* Sc5InN6 [Pmmm]: DD-RSH-CAM computed smallest direct gap 1.701 eV
* BePb2S3 [Immm]: TASK computed smallest direct gap 1.406 eV
* monoclinic potassium sodium thallium iodide (KNaTl$_2$I$_4$) [P2/m, no. 10], ε_[100] = +1.5%, uniaxial: r2SCAN meta-GGA computed smallest direct gap 3.240 eV
* tetragonal strontium lead chloride (SrPbCl$_4$) [P4/mmm, no. 123]: rSCAN computed smallest direct gap 4.256 eV
* orthorhombic Ca$_2$CdAsSb [Cmc2$_1$, no. 36]: DFT (PBEsol) computed smallest direct gap 0.719 eV
* monoclinic GaAl$_3$PAs$_3$ [Cm, no. 8], -0.5% (010) biaxial strain: HSE06 hybrid DFT computed smallest direct gap 2.450 eV
* rhombohedral SrMg$_2$TeO$_6$ [R$\bar{3}$, no. 148]: HSE06 hybrid DFT computed smallest direct gap 5.461 eV, G$_{VRH}$ 75.40 GPa, Hill-averaged Young's modulus 190.3 GPa, C$_{11}$ 244.1 GPa, C$_{12}$ 82.00 GPa, C$_{13}$ 67.65 GPa
* rhombohedral sodium barium thallium iodide (NaBa$_2$TlI$_6$) [R3, no. 146]: HISS computed smallest direct gap 4.790 eV
* tetragonal potassium phosphide (KP$_3$) [I4/mcm, no. 140]: HSE06 hybrid DFT computed smallest direct gap 1.837 eV
* monoclinic SnSi$_3$Ge$_6$ [Cm, no. 8], +1.12% [010]/[100] shear strain: HSE06 hybrid DFT computed smallest direct gap 1.207 eV, E(ε) − E(0) 0.391 meV atom⁻¹, shear stress σ$_s$ 0.485 GPa
* wurtzite BP: r²SCAN+D3(BJ) computed smallest direct gap 2.904 eV [measured: BP (F-43m): smallest direct gap = 4.25 eV (film, photo- and electroreflectance)]
* cubic intermetallic TiIrCdAl [F$\bar{4}$3m, no. 216]: evGW@r²SCAN computed smallest direct gap 1.215 eV
* Rb2Li2CaZnSe4 [C222]: evGW0@PBEsol computed smallest direct gap 3.974 eV
* alpha-Li$_2$O: MS-PBEl computed smallest direct gap 5.850 eV
* rhombohedral SnGeSeTe [R3m, no. 160], under an applied pressure of 1.5 GPa: DFT-LDA computed smallest direct gap 0.369 eV
* orthorhombic MgGa$_2$SiN$_4$ [Pmm2, no. 25], lattice parameters set to MgGa$_2$GeN$_4$ values: HISS computed smallest direct gap 3.713 eV
* monoclinic TeCl$_3$ [Cm, no. 8]: HSE06+D3 computed smallest direct gap 3.642 eV
* orthorhombic B$_4$P$_3$Sb [Amm2, no. 38], ε_[001] = -0.75%, uniaxial: HSE06 hybrid DFT computed smallest direct gap 1.189 eV
* tetragonal BeLi$_2$SiTe$_4$ [I$\bar{4}$, no. 82]: r2SCAN meta-GGA computed smallest direct gap 2.313 eV
* monoclinic Cd$_3$Zn$_2$STe$_4$ [Cm, no. 8]: HSE06 hybrid DFT computed smallest direct gap 1.604 eV
* cubic intermetallic NbPtTl [F$\bar{4}$3m, no. 216]: r2SCAN meta-GGA computed smallest direct gap 0.880 eV
* K2PdSe2 [Immm]: DFT (PBEsol) computed smallest direct gap 1.291 eV
* tetragonal beryllium zinc oxide (BeZnO$_2$) [I$\bar{4}$2d, no. 122], +1.5% (100) biaxial strain: SCAN+rVV10 computed smallest direct gap 3.231 eV
* orthorhombic barium mercury selenide (BaHgSe$_2$) [Amm2, no. 38], +2% axial strain along [100] at fixed cross-section: HSE06 hybrid DFT computed smallest direct gap 2.006 eV [measured: unstrained BaHgSe2 (Pmc21): band gap = 1.56 eV (optical diffuse reflectance spectroscopy)]
* antimonselite (Sb$_2$Se$_3$), +2% axial strain along [001] at fixed cross-section: B3PW91 computed smallest direct gap 1.998 eV [measured: unstrained Sb2Se3 (orthorhombic, Pnma): smallest direct gap = 1.17 eV (298 K)]
* AlIn3S8 [Cm]: DD-PBE0+SOC computed smallest direct gap 1.968 eV
* MnSiO3 [R-3], on the lattice of MnGeO3: DD-RSH-CAM computed smallest direct gap 6.333 eV, maximum spin magnetic moment on a single atom 4.501 μ_B
* SiBiSe3 [R-3]: HSE12 computed smallest direct gap 1.524 eV
* BaSi6N8O [Imm2], -1.2% biaxial strain in the (001) plane: HSE06 hybrid DFT computed smallest direct gap 5.778 eV
* tetragonal lanthanum platinum oxide (La$_2$PtO$_2$) [I4/mmm, no. 139]: DFT (PBEsol) computed smallest direct gap 1.176 eV
* trigonal rubidium indium tungsten oxide (RbInW$_2$O$_8$) [P$\bar{3}$m1, no. 164]: evGW0@r²SCAN computed smallest direct gap 7.114 eV
* tetragonal AlB$_2$N$_2$P [I$\bar{4}$m2, no. 119], ε_[001] = +3%, uniaxial: HSE06 hybrid DFT computed smallest direct gap 2.289 eV